Formula  Symmetry  Case  Theory  Remark  Result  experiment
tetragonal BaMg2AgIn  I4mm  O_i^{0} defect, supercell size: 45 atoms  LDA  -  density of states within about 0.4 eV of the Fermi level 0.665 states/eV per atom  -
tetragonal Tb2Ni2Sn  P4/mbm  (100) face, film thickness 3.6 Å  PBEsol  -  mean distance to the nearest neighbour 2.503 Å; distance between the film's outermost nuclei 2.648 Å; shortest distance between two atoms 2.419 Å  -
orthorhombic AgGaSSe  I2_12_12_1  Cd_Ag defect, 1/10 substitution  r2SCAN  -  lattice constant a 5.787 Å; lattice constant b 5.979 Å; lattice constant c 10.85 Å; mean distance from the doped site to its 4 nearest neighbours 2.634 Å; change in volume per atom 1.610 %  -
tetragonal Fe6GaGe  P4/mmm  Pb_Ge defect, 1/4 substitution  PET-OMat-S (machine-learned potential)  -  substitution energy 2.40 eV  -
orthorhombic CaIrInGa2Al  Pmma  -  HSE06  -  density of states within about 0.4 eV of the Fermi level 0.229 states/eV per atom  -
hexagonal MgPd3Au3  P6_3/m  -  PBEsol  -  density of states within about 0.4 eV of the Fermi level 0.342 states/eV per atom  -
orthorhombic Ba2Sr2PBr5  Immm  -  DD-r2SCANH  -  theoretical band gap 3.57 eV  -
cubic YSc7N8  Fm-3m  V_Sc^{0} defect (site 2 of 2), 32-atom supercell, referenced to the pure elements  r2SCAN+SOC  -  defect formation energy 10.66 eV  -
monoclinic Zr6C3N  C2  -  PET-OMat-S (machine-learned potential)  -  transverse speed of sound in a polycrystal 4.089 km/s; elastic Debye temperature 540.8 K  -
Y6PtTe3S2  C2/m  -  HSEsol  -  density of states within about 0.4 eV of the Fermi level 0.335 states/eV per atom  -
DyH2  Fm-3m  (110) surface, 3.7 Å film  PBEsol  -  density of states within about 0.2 eV of the Fermi level 2.688 states/eV per atom; spin polarisation near the Fermi level -90.08 %; largest spin moment on one atom 4.638 μB  -
bcc Ag  -  -  r2SCAN-L  -  density of states within about 0.4 eV of the Fermi level 0.277 states/eV per atom  -
rhombohedral SrMg2Rh  R3m  (11-20) face, film thickness 9.2 Å  r2SCAN  -  surface energy 0.77 J/m²  -
tetragonal CoPtCu2  I4/mmm  (100) face, film thickness 7.3 Å  r2SCAN  -  surface energy 1.76 J/m²  -
rhombohedral BaSr2Mg2In2  R-3m  (11-20) face, film thickness 7.8 Å  AM05  doubtful: it includes the strain energy of another functional's geometry  surface energy 0.71 J/m²  -
monoclinic SnTiO3  P2_1/m  (010) face, film thickness 7.5 Å  HSE06  -  theoretical band gap 3.71 eV  bulk SnTiO3 (R-3): band gap = 1.82 eV (powder, diffuse reflectance)
monoclinic ordered Ga0.4Al0.6N  C2/m  V_Al^{0} defect (site 2 of 2), 40-atom supercell, referenced to the pure elements  GAM  doubtful: it includes the strain energy of another functional's geometry  defect formation energy 5.29 eV  -
monoclinic Y4Co4Ga  C2/m  (010) face, film thickness 4.0 Å  r2SCAN  doubtful  density of states within about 0.2 eV of the Fermi level 1.110 states/eV per atom  -
tetragonal Hf5Te4  I4/m  Se_Te defect, 1/12 substitution  MS-PBEl  doubtful: it includes the strain energy of another functional's geometry  substitution energy -0.49 eV  -
monoclinic RuPS  P2_1/c  -  GW (G0W0 from r2SCAN)  -  theoretical smallest direct gap 1.575 eV  -
hexagonal ordered Zr0.5Ti0.5B2  P6/mmm  (11-20) face, film thickness 6.2 Å  HSE06  -  theoretical band gap 0.00 eV  -
L12 VIr3  -  -  r2SCAN  -  density of states within about 0.2 eV of the Fermi level 0.484 states/eV per atom; mean Fermi velocity 5.198 10⁵ m/s  -
SiTe2  -  Sn_Si defect in a sheet, 1/8 substitution  HISS  doubtful  ionization potential 5.91 eV  -
orthorhombic YScCu2O2TeSe  Imm2  -  r2SCAN  -  mean distance from Te to its 4 nearest neighbours 2.623 Å  -
spinel Mg2GeO4  -  Si_Ge defect, 1/8 substitution  MS-B86bl  -  theoretical widest gap near the Fermi level 3.934 eV; theoretical gap between filled and empty levels 3.934 eV  Mg2GeO4 (spinel, Fd-3m): optical gap = 5.1 eV (film, spectroscopic ellipsometry)
monoclinic Fe2Ir  C2/m  (001) face, film thickness 17.5 Å  r2SCAN+rVV10  -  net moment 2.25 μB per atom  -
monoclinic Cs2CaCd2S4  C2/m  -  r2SCAN+D3(BJ)  -  hole mass (harmonic mean over directions) 0.904 m_e  -
tetragonal Y2PtIn  P4/mmm  (110) face, film thickness 5.0 Å  r2SCAN  -  mean distance to the nearest neighbour 2.885 Å; distance between the film's outermost nuclei 2.575 Å; shortest distance between two atoms 2.768 Å  -
hexagonal CaYPt4In2  P-6m2  Ca_i^{0} defect, supercell size: 32 atoms  PBEsol  -  density of states within about 0.4 eV of the Fermi level 0.438 states/eV per atom  -
tetragonal SrBa2NSb  P4/mmm  -  LDA  -  volume 29.6 Å³ per atom  -
tetragonal Zr2Ti2GeSi  P4mm  Al_Si defect, 1/4 substitution  r2SCAN  -  lattice constant a 3.827 Å; lattice constant c 7.398 Å; mean distance from the doped site to its 9 nearest neighbours 2.789 Å; change in volume per atom 1.050 %  -
monoclinic In3Ga4P2As5  Cm  -  PBEsol  -  transverse speed of sound in a polycrystal 2.654 km/s; elastic Debye temperature 304.0 K  -